Computed values

Mg3ZnTe4 (space group P-43m), +4.5% biaxial strain in the (111) plane, other dimensions held by HISS -> theoretical band-gap energy 2.63 eV
AlGa2NP2 (space group I-4m2), uniaxial [001] strain of -1.5% by PBEsol+D3(BJ) -> theoretical band-gap energy 0.77 eV
CaCu4Zn2 (space group I4/mmm) by GGA-PBEsol -> theoretical band-gap energy 0.00 eV
Li2CaOSe (space group P4/mmm) by HSE -> theoretical band-gap energy 3.72 eV
NiAu3 (space group P4/mmm) by mBEEF -> theoretical band-gap energy 0.00 eV
ordered Hf0.5Zr0.25Ti0.25O2 (space group Imm2) by HSE -> theoretical band-gap energy 4.23 eV
Ta2Nb4CN2 (space group C2) by HSE12s -> theoretical band-gap energy 0.00 eV
SSeSn (space group P21/m) by DSH -> theoretical band-gap energy 1.75 eV [experiment: SSeSn (alloy, P-3m1): band gap 1.59 eV (nanostructure, diffuse reflectance)]
CdCo6In2Sc3 (space group C2/m) by PBEsol+DMFT -> theoretical band-gap energy 0.00 eV
BrCl2HRb4 (space group P2/m), constrained to the Cs4HCl2Br lattice by PBEsol0 -> theoretical band-gap energy 4.44 eV
Na2AgTlBr6 (space group R3) by HISS -> theoretical band-gap energy 2.07 eV
CaGaH5 (space group P21), +3% biaxial strain in the (001) plane by DD-r2SCANH+SOC -> theoretical band-gap energy 4.38 eV
Br6Ca2Pb (space group C2/m), under biaxial strain of +2.4% in the (001) plane, other dimensions fixed by HSE06+D3(BJ) -> theoretical band-gap energy 4.22 eV
AgGaSc (space group P-6m2), uniaxial [1-100] strain of -0.75% by HISS -> theoretical band-gap energy 0.00 eV
PS3Sb2Sc6 (space group C2/m) by GGA-PBEsol -> theoretical band-gap energy 0.00 eV
hexagonal close-packed Ru by HSE -> theoretical band-gap energy 0.00 eV [experiment: band gap 0 eV (a metal, no gap)]
α-B (space group R-3m), biaxial ε_∥ = +2.4%, (0001) plane by HSE -> theoretical band-gap energy 2.50 eV [experiment: unstrained B (β, R-3m): band gap 1.5 eV (300 K)]
Bi2Os (space group Pnnm) by WC -> theoretical band-gap energy 0.00 eV
AgF5Fr (space group C2/m), under biaxial strain of +2% in the (010) plane, other dimensions fixed by HSE -> theoretical band-gap energy 0.00 eV
Ca3N2 (space group R-3c) by B1WC -> theoretical band-gap energy 1.78 eV [experiment: Ca3N2 (α, anti-bixbyite, Ia-3): band gap 1.55 eV]
LaCu2Ag3 (space group P6/mmm) by HSE -> theoretical band-gap energy 0.00 eV
C3SiTa4 (space group Pmm2), constrained to the Mo4C3Si lattice by MS-PBEl -> theoretical band-gap energy 0.00 eV
Bi2O2Se (space group I4/mmm), +1% uniaxial strain along [001] by GGA-PBEsol -> theoretical band-gap energy 0.46 eV
Sc2Rh4ZnGa (space group P4/mmm) by HSE -> theoretical band-gap energy 0.00 eV